DFT results

Compound	Symmetry	Case	Theory	Remark	Result	lab value
CdHg4Zn3S8	R3m	-	PET-OMat-S (machine-learned potential)	-	lowest optical phonon at the zone centre (negative if imaginary) 17.84 cm⁻¹; mean lattice thermal conductivity at 300 K 1.277 W/(m K); lattice thermal conductivity across the c axis at 300 K 1.365 W/(m K); lattice thermal conductivity along the c axis at 300 K 1.100 W/(m K); mean lattice thermal conductivity at 300 K with a single isotope of each element 1.287 W/(m K)	-
C3IN	P21/m	at 1.5 GPa	HSE06+D3	-	calculated smallest direct gap 4.134 eV	-
MgCd3Te2S2	Fmm2	-	r2SCAN meta-GGA	-	hole mass (harmonic mean over directions) 0.350 m_e; highest zone-centre vibration of the computed cell 316.4 cm⁻¹; energy of mixing from MgCd3Te4 and MgCd3S4 in the I-42m structure 41.02 meV/atom	-
SrAlInSnO6	R3	-	r2SCAN meta-GGA	-	lowest optical phonon at the zone centre (negative if imaginary) 132.3 cm⁻¹; mean electronic relative permittivity 3.870; long-wavelength refractive index (mean over directions) 1.967; birefringence (extraordinary less ordinary index) -0.014	-
LaZrCo2Ge2	P-3m1	-	r2SCAN meta-GGA	-	lowest optical phonon at the zone centre (negative if imaginary) 101.3 cm⁻¹	-
VMo2S4	C2/m	-	DFT (PBEsol)	not the ground state	formation energy -0.89 eV/atom	-
Mg2Sn2P3As	C2	+2.25% biaxial strain in the (001) plane	HISS	-	calculated band gap 2.15 eV	-
Zn6S4SeTe	P3m1	-	DFT (PBEsol)	-	calculated smallest direct gap 0.167 eV	-
MgRh2Ga	Fm-3m	-	DFT (PBEsol)	-	density of states within about 0.2 eV of the Fermi level 0.292 states/eV per atom; mean Fermi velocity 7.730 10⁵ m/s; shear modulus (Hill average) 91.88 GPa; Young's modulus (Hill average) 234.9 GPa; elastic constant C11 281.9 GPa; elastic constant C12 123.6 GPa	-
ZrPd2Ag	I4/mmm	-	r2SCAN-L	-	density of states within about 0.2 eV of the Fermi level 0.423 states/eV per atom; mean Fermi velocity 4.950 10⁵ m/s	-
BaSrPb4Te6	C2/m	-	DFT (PBEsol)	doubtful	mean electron effective mass 0.16 m_e	-
TaW4	I4/m	-	r2SCAN meta-GGA	-	volume 16.2 Å³/atom	-
CaMgSb	I4/mmm	-	PET-OMAD-S (machine-learned potential)	-	elastic constant C44 24.89 GPa; Poisson's ratio (Hill average) 0.220; longitudinal speed of sound in a polycrystal 4.608 km/s; transverse speed of sound in a polycrystal 2.761 km/s; elastic Debye temperature 307.3 K	-
PtIn2	Fm-3m	-	MS-PBEl	-	volume 21.8 Å³/atom	volume 21.37 Å³/atom (diffraction)
P2Sb2S3	R-3m	-	HSE06+D3(BJ)	-	lowest optical phonon at the zone centre (negative if imaginary) -142.0 cm⁻¹	-
TiCu3	P4/mmm	-	DFT-LDA	-	volume 12.0 Å³/atom	-